First-principles data

When Ga2Au2SiO4 (P1) is calculated with DFT (r2SCAN), the atomic volume is 14.4 Å^3/atom.

When HfCa4As4 (P212121) is calculated with r²SCAN+rVV10, the formation energy is -1.33 eV atom⁻¹.

When Sc3TiMnP5 (P63/mmc) is calculated with r²SCAN+rVV10, the atomic volume is 17.3 Å^3/atom.

When Mn2RhCu3 (P4/mmm) is calculated with DFT (r2SCAN), the maximum local magnetic moment is 3.87 μ_B, the magnetisation μ0M is 0.04 T, the abs((N_↑ − N_↓)/(N_↑ + N_↓)) at EF is 34 % and the energy advantage of parallel spin alignment over the best alternative arrangement is -183.8 meV per magnetic atom.

When CuInSe2 (copper indium diselenide) (P3m1) is calculated with r²SCAN+rVV10, the atomic volume is 22.0 Å^3/atom. As measured, CuInSe2 (I-42d) has a volume of 24.24 Å³/atom (diffraction).

When Al3Ni9Mn4B2 (R-3m) is calculated with DFT (r2SCAN), the compression modulus is 167 GPa.

We ran r²SCAN+rVV10 on Mg3YAsP2 (P3m1) and found that its atomic volume is 20.8 Å^3/atom.

When Cu2SeO6 (P-1) is calculated with r²SCAN+U, the formation energy is -0.71 eV atom⁻¹.

We ran r²SCANh on CrWO4 (C2/m) and found that its computed band gap Eg is 1.66 eV.

When Au4NiS3 (Pm) is calculated with r²SCAN+rVV10 (remark: the magnetic order is undecided), the net spin moment is 0.01 μB per atom.

We ran r²SCAN+U on Fe3MnCu4Y8O20 (Pm) and found that its stabilisation energy of spiral magnetic order with respect to the lowest-energy collinear order is 2.3 meV per magnetic atom and its angle away from parallel or antiparallel alignment for the spiral's nearest rotating spins is 79 deg.

When Fe6SiP2 (P-6) is calculated with DFT (r2SCAN), the maximum local magnetic moment is 2.43 μ_B, the magnetisation μ0M is 1.34 T, the abs((N_↑ − N_↓)/(N_↑ + N_↓)) at EF is 45 % and the energy advantage of parallel spin alignment over the best alternative arrangement is 14 meV per magnetic atom.